First-principles data

YMnNi (P2_1/m, No. 11) | DFT (r2SCAN) | total magnetic moment per atom 0.0 μ_B/atom
WFe2 (Fd-3m, No. 227) | DFT-PBE | total magnetic moment per atom 0.8 μ_B/atom
Tl2P2S6 (Immm, No. 71) | r²SCAN+rVV10 | atomic volume 24 Å³ per atom [measured: volume = 24.65 Å³/atom (diffraction)]
TiNbF8 (Cmmm, No. 65) | DFT (r2SCAN) | maximum atomic magnetic moment μ_max 0.33 μ_B | volume magnetization μ0M 0.00 T | ferromagnetic stabilization energy relative to the lowest competing magnetic order -20 meV per magnetic atom
CaPdO3 (R-3, No. 148) | r²SCAN+rVV10 | mass per unit volume 5.20 g/cm3 | E_hull (compound itself excluded from the hull) 78 meV per atom | atomisation energy per atom 4.71 eV per atom
Fe3V2O10 (P-1, No. 2) | r²SCAN+U | calculated band gap 1.3 eV
BaMn3CuAs3 (Cmmm) | DFT (r2SCAN) | calculated min. direct gap 0.60 eV
YGeTaO6 (P312, No. 149) | DFT-PBE | total magnetic moment per atom 0.0 μ_B/atom
elpasolite Rb2NaBiF6 | DFT (r2SCAN) | E_f -2.8 eV per atom
Y2Zn2Ge2Te (R-3m, No. 166) | DFT-PBE | mass per unit volume 5.93 g/cm3 | E_hull (compound itself excluded from the hull) 19 meV per atom | atomisation energy per atom 3.66 eV per atom | DOS(EF) 0.09 per eV per atom
K5Ni2O6 (C2/m) | DFT (r2SCAN) (remark: the magnetic order is undecided) | maximum atomic magnetic moment μ_max 0.82 μ_B | volume magnetization μ0M 0.16 T | ferromagnetic stabilization energy relative to the lowest competing magnetic order 1 meV per magnetic atom
NaAuS (Cmme) | r²SCAN+rVV10 | atomic volume 23 Å³ per atom